TlRuF6 [R-3m] was studied in HSE06, where its computed min. direct gap equals 2.73 eV.
Within HSE06, olivine lithium cobalt arsenate is found to have a computed min. direct gap of 3.94 eV.
GaAmO₃ [P6₃/mmc, #194] was studied in HSE06, where its computed min. direct gap equals 2.07 eV.
Cs3Bi2Br9 [P-3m1] was studied in HSE06, where its computed min. direct gap equals 3.14 eV, its computed SOC-corrected band gap equals 2.23 eV and its computed min. direct gap (incl. SOC) equals 2.40 eV. Experimentally, it has an optical gap of 2.6 eV (trigonal layered perovskite derivative, powder, UV-vis diffuse reflectance).
Within HSE06, SrPt₂S₄ [P2₁/m, #11] is found to have a computed min. direct gap of 2.26 eV, a computed SOC-corrected band gap of 2.04 eV and a computed min. direct gap (incl. SOC) of 2.17 eV.
Ag3Bi3TiSe8 [R-3m] was studied in HSE06, where its computed min. direct gap equals 0.98 eV, its computed SOC-corrected band gap equals 0.56 eV and its computed min. direct gap (incl. SOC) equals 0.76 eV.
MgGeAs2 [I-42d] was studied in GW (G₀W₀@r2SCAN), where its computed min. direct gap equals 1.70 eV, its quasiparticle residue at the top of the valence band equals 0.76, its Z factor at the conduction band edge equals 0.78, its computed SOC-corrected band gap equals 1.65 eV and its computed min. direct gap (incl. SOC) equals 1.65 eV.
Within HSE06, NaMg₂RuH₇ [P6₃/mmc, #194] is found to have a computed min. direct gap of 4.53 eV and a computed SOC-corrected band gap of 4.50 eV.
NaMnCrF₆ [P321, #150] was studied in HSE06, where its computed min. direct gap equals 5.20 eV.
lanthanum scandate [P6₃/mmc, #194] was studied in HSE06, where its computed min. direct gap equals 5.01 eV and its computed SOC-corrected band gap equals 4.90 eV. Experimentally, LaScO3 (Pnma) has a band gap of 6.0 eV (onset of optical conductivity).
Within r²SCAN, MgSnP2O7 [P-1] is found to have a computed min. direct gap of 4.08 eV and a computed SOC-corrected band gap of 4.04 eV.
K₃Gd(C₂O₄)₃·3H₂O [P1̄, #2] was studied in HSE06, where its computed min. direct gap equals 4.94 eV.
Within HSE06, Fr2Pb2O3 [I213] is found to have a computed min. direct gap of 2.50 eV, a computed SOC-corrected band gap of 1.88 eV and a computed min. direct gap (incl. SOC) of 1.88 eV.
Cs₃TlO₂ [Pmmn, #59] was studied in HSE06, where its computed min. direct gap equals 1.58 eV, its computed SOC-corrected band gap equals 1.60 eV and its computed min. direct gap (incl. SOC) equals 1.60 eV.
Within HSE06, Ag₆SbAsS₆ [R3, #146] is found to have a computed min. direct gap of 2.45 eV, a computed SOC-corrected band gap of 1.78 eV and a computed min. direct gap (incl. SOC) of 2.36 eV.
Within HSE06, C₅H₁₂GaN [P2₁/c, #14] is found to have a computed min. direct gap of 6.02 eV and a computed SOC-corrected band gap of 6.02 eV.
K₂Mg₂Be₃F₁₂ [P2₁3, #198] was studied in r²SCAN, where its computed min. direct gap equals 8.10 eV.
Within HSE06, La(CN2)F [Cmcm] is found to have a computed min. direct gap of 3.95 eV and a computed SOC-corrected band gap of 3.96 eV.
K3PmTb2Te6 [C2/m] was studied in HSE06 (remark: 4f levels left out), where its computed min. direct gap equals 2.53 eV, its computed SOC-corrected band gap equals 1.58 eV and its computed min. direct gap (incl. SOC) equals 2.40 eV.
Within r2SCAN+U, CaLaFeMoO₆ [Pc, #7] is found to have a computed min. direct gap of 1.07 eV.
MgV₄Sb₂(PO₄)₆ [C2, #5] was studied in HSE06, where its computed min. direct gap equals 1.34 eV and its computed SOC-corrected band gap equals 1.34 eV.
Li₂USeS₂ [C2/m, #12] was studied in HSE06, where its computed min. direct gap equals 2.22 eV.
Pt₂In₁₄Ga₃O₈F₁₅ [R3̄, #148] was studied in HSE06, where its computed min. direct gap equals 3.07 eV, its computed SOC-corrected band gap equals 3.00 eV and its computed min. direct gap (incl. SOC) equals 3.04 eV.
In₂Sn₂S₅ [C2/m, #12] was studied in HSE06, where its computed min. direct gap equals 0.61 eV, its computed SOC-corrected band gap equals 0.60 eV and its computed min. direct gap (incl. SOC) equals 0.60 eV.
Within HSE06, ordered ZnSnAs₀.₅P₁.₅ [C2, #5] is found to have a computed min. direct gap of 1.40 eV, a computed SOC-corrected band gap of 1.36 eV and a computed min. direct gap (incl. SOC) of 1.36 eV.
C₈H₂₄N₇Ta [C2/m, #12] was studied in r2SCAN+rVV10, where its computed min. direct gap equals 2.24 eV and its computed SOC-corrected band gap equals 2.22 eV.
Within HSE06, La₂AlCrS₆ [P2₁/c, #14] is found to have a computed min. direct gap of 1.73 eV.
Within r2SCAN+rVV10, RbAgAuCl₆ [P1, #1] is found to have a computed min. direct gap of 0.70 eV and a computed SOC-corrected band gap of 0.58 eV.
TlPaSe₃ [R3̄, #148] was studied in HSE06, where its computed min. direct gap equals 1.46 eV, its computed SOC-corrected band gap equals 1.21 eV and its computed min. direct gap (incl. SOC) equals 1.24 eV.
PbInClF₂ [P2₁/m, #11] was studied in HSE06, where its computed min. direct gap equals 3.44 eV, its computed SOC-corrected band gap equals 2.92 eV and its computed min. direct gap (incl. SOC) equals 3.15 eV.
Pb₂MnI₆ [P3̄1m, #162] was studied in r2SCAN+U+rVV10, where its computed min. direct gap equals 2.87 eV and its computed SOC-corrected band gap equals 2.17 eV.
Rb3Cu2F7 [I4/mmm] was studied in HSE06, where its computed min. direct gap equals 3.61 eV.